Simulation summary

Task: estimate the MACE-MPA-0+D3(BJ) (machine-learned potential) result for Cs₂P₂SO₅ (space group Imm2, No. 44).
Answer: formation energy -2.07 eV per atom

Q: What does DFT (PBEsol) give for CoPtSi₂ (space group Pmc2₁, No. 26)?
A: The formation energy is -0.72 eV per atom.

Q: What does DFT (r2SCAN) give for PdNiAuIn (space group Pmmm, No. 47) (biaxially strained by -3% in the (001) plane, cell otherwise fixed)?
A: The density of states within about 0.2 eV of the Fermi level is 0.252 states/eV per atom, the energy relative to the unstrained cell is 34.22 meV/atom and the mean in-plane stress, positive in tension is -12.80 GPa.

Task: estimate the DFT (r2SCAN) result for AgBiSnS₄ (space group Imma, No. 74).
Answer: calculated smallest direct gap 0.831 eV

Q: What does MACE-MPA-0 (machine-learned potential) give for BaLuPd₂P₂ (space group C2/m, No. 12)?
A: The highest zone-centre vibration of the computed cell is 269.1 cm⁻¹.

Task: estimate the PET-MAD-S 1.6 (machine-learned potential) result for BeCd₄Se₅ (space group R3m, No. 160).
Answer: lowest optical phonon at the zone centre (negative if imaginary) 26.17 cm⁻¹

Q: What does hybrid DFT (HSE06) give for Fe₄AlGe₃ (space group Im3̄m, No. 229) (remark: doubtful: the reference from which the result counts may be unsound)?
A: The energy of mixing from FeAl and FeGe in the Pm-3m structure is -100.1 meV/atom.

Q: What does hybrid DFT (HSE06) give for SbCrO₃ (space group R3c, No. 161) (remark: doubtful)?
A: The net magnetic moment is 0.00 μB per atom.

Q: What does DFT (PBEsol) give for Co₄Ti₃Al (space group Im3̄m, No. 229) (lattice fixed to that of Co₄Ti₃Fe)?
A: The density of states within about 0.2 eV of the Fermi level is 0.886 states/eV per atom, the spin polarisation near the Fermi level is 22.72 % and the largest spin moment on one atom is 0.498 μB.

Task: estimate the AM05 result for Ti3VC2Si2 (space group Pm) (remark: doubtful: it includes the strain energy of another functional's geometry).
Answer: formation energy -0.74 eV per atom

Task: estimate the MACE-MPA-0 (machine-learned potential) result for K₃NaMoWO₈ (space group P3m1, No. 156) (+0.5% [112̄0] uniaxial strain) (remark: doubtful: the cells may differ in a second way, such as a distortion that only some of them made, so their differences needn't come from the stated change).
Answer: energy relative to the unstrained cell -1.240 meV/atom and uniaxial stress, positive in tension -0.607 GPa

Task: estimate the PET-MAD-S 1.6 (machine-learned potential) result for RaSnCl₆ (space group R3̄, No. 148).
Answer: bulk modulus 20 GPa

Task: estimate the B1WC result for CdZn3Se3Te (space group P3m1) (-0.75% uniaxial strain along [11-20]).
Answer: calculated band gap 0.62 eV

Task: estimate the MS1 result for rock salt ScSe (space group Fm3̄m, No. 225).
Answer: volume 20.6 Å³ per atom
Experiment gives it a volume of 20.09 Å³/atom (diffraction).

Task: estimate the GFN1-xTB (tight binding) result for SC16 GaAs (space group Pa-3) (+2% uniaxial strain along [001]).
Answer: volume 22.3 Å³ per atom
In experiments on unstrained GaAs (F-43m), the volume is 22.59 Å³/atom (diffraction).

Task: estimate the GFN1-xTB (tight binding) result for ordered Sn₀.₂₅Ge₀.₇₅ (space group P4̄m2, No. 115) ((001) plane strained biaxially by +0.5%).
Answer: energy relative to the unstrained cell 0.372 meV/atom and mean in-plane stress, positive in tension 0.433 GPa

Task: estimate the HISS result for PbSn (space group Pmna, No. 53).
Answer: calculated band gap 0.00 eV

Task: estimate the TASK result for CaMoSe4 (space group I41/a).
Answer: calculated band gap 0.55 eV

Q: What does DFT (PBEsol) give for Li₂AlCoO₄ (space group P2/m, No. 10) (remark: doubtful)?
A: The mean electron effective mass is 1.49 electron masses.

Task: estimate the AM05 result for BaLaZn₂In₂ (space group P3̄m1, No. 164).
Answer: density of states within about 0.4 eV of the Fermi level 0.510 states/eV per atom

Task: estimate the DFT (r2SCAN) result for ordered Ba₀.₅Sr₀.₅O₄ (space group C2, No. 5).
Answer: formation energy -1.09 eV per atom

Q: What does DFT (r2SCAN) give for Ga₇NP₃Bi₃ (space group R3m, No. 160)?
A: The density is 6.152 g/cm³, the mean distance to the nearest neighbour is 2.362 Å, the lattice constant a is 4.012 Å, the lattice constant c is 70.97 Å and the mean distance from the Bi site to its 4 nearest neighbours is 2.672 Å.

Q: What does EAM (force field) give for Ti8Mo2NiPd (space group I4/mmm)?
A: The lowest optical phonon at the zone centre (negative if imaginary) is 71.51 cm⁻¹.

Task: estimate the hybrid DFT (HSE06) result for Zn₃MoO₆ (space group R3̄, No. 148).
Answer: calculated smallest direct gap 3.320 eV

Task: estimate the LAK result for PbRuTeO₆ (space group P312, No. 149) ((0001) plane strained biaxially by -1%).
Answer: net magnetic moment 0.22 μB per atom

Task: estimate the DFT (r2SCAN) result for stannite Ag2CdGeSe4 (space group I-42m) (remark: doubtful).
Answer: mean lattice thermal conductivity at 300 K 0.553 W/(m K) and mean lattice thermal conductivity at 300 K with a single isotope of each element 0.556 W/(m K)

Q: What does r²SCAN+SOC give for Na₂In₂S₃Se (space group C2, No. 5)?
A: The calculated band gap is 2.35 eV.
As measured, NaInS1.5Se0.5 (alloy, R-3m) has a band gap of 2.89 eV (optical reflectance).

Task: estimate the MS0 result for Na2MgZrTe4 (space group P2/m).
Answer: formation energy -0.98 eV per atom

Task: estimate the DFT (PBEsol) result for Cd₂ZnSe₃ (space group I4̄m2, No. 119) (at 1.5 GPa) (remark: without LO-TO splitting).
Answer: highest zone-center phonon frequency 211 cm⁻¹

Q: What does DFT (r2SCAN) give for Li2Zn3Al (space group R-3m)?
A: The resistivity at 300 K is 11.9 μΩ cm.

Q: What does r²SCAN-L give for ZnZrIrNi (space group F4̄3m, No. 216)?
A: The formation energy is -0.54 eV per atom.

Q: What does HSE06+BSE give for orthorhombic tridymite (SiO₂) (space group C222₁, No. 20) (at 3 GPa)?
A: The binding energy of the lowest direct exciton is 1.322 eV and the refractive index at 589 nm with excitons is 1.604.
In the lab, SiO2 (amorphous, fused silica glass) at ambient pressure shows a refractive index of 1.458 (at 589 nm). In the lab, SiO2 (α-quartz, P3121) at ambient pressure shows an exciton binding energy of 0.6 eV (single crystal, approximate, absorption edge minus first exciton peak).